First-principles data

BEEF-vdW gives B3 BeSe a volume of 17.6 Å³/atom.
r2SCAN+D4 gives CrB in Cmcm a volume of 8.2 Å³/atom. Experimentally, CrB (Cmcm) has a volume of 8.50 Å³/atom (diffraction).
B3LYP gives thallium tantalum sulfide (TlTaS3) in Pnma a volume of 26.3 Å³/atom. When TlTaS3 (Pnma) is measured, the volume is 22.97 Å³/atom (diffraction).
r2SCANh predicts that YbVO4 in I41/amd has a volume of 12.8 Å³/atom. When it is measured, the volume is 12.87 Å³/atom (diffraction).
PET-OMat (a learned potential that was trained on PBE), at its own relaxed structure and not DFT's gives CuAu-I-type MnPt a volume of 15.0 Å³/atom. In experiments on it, the volume is 14.66 Å³/atom (diffraction).
optB86b-vdW predicts that lanthanum zirconium sulfide (La2ZrS5) in Pnma has a volume of 21.6 Å³/atom. As measured, La2ZrS5 (Pnma) has a volume of 21.71 Å³/atom (100 K, diffraction).
B3LYP gives Rb2CO3 in P21/c a volume of 19.4 Å³/atom. In experiments on Rb2CO3 (P21/c), the volume is 17.98 Å³/atom (diffraction).
r²SCAN gives Mg10Si3O14(OH)4 in Pnn2 a volume of 8.8 Å³/atom. In the lab, Mg10Si3O14(OH)4 (Pnn2) shows a volume of 8.94 Å³/atom (diffraction).
PBE predicts that stibnite Sb2S3 in Pnma has a volume of 26.6 Å³/atom. Experiment gives it a volume of 24.38 Å³/atom (293 K, diffraction).
rev-vdW-DF2 gives intermetallic Re2Al in I4/mmm a volume of 14.3 Å³/atom.
HSE06+D3 predicts that Heusler Rh2CuSn has a volume of 13.9 Å³/atom. As measured, it has a volume of 14.51 Å³/atom (diffraction).
MS2 predicts that rock-salt CaO in Fm-3m has a volume of 13.8 Å³/atom. When it is measured, the volume is 13.95 Å³/atom (298 K, diffraction).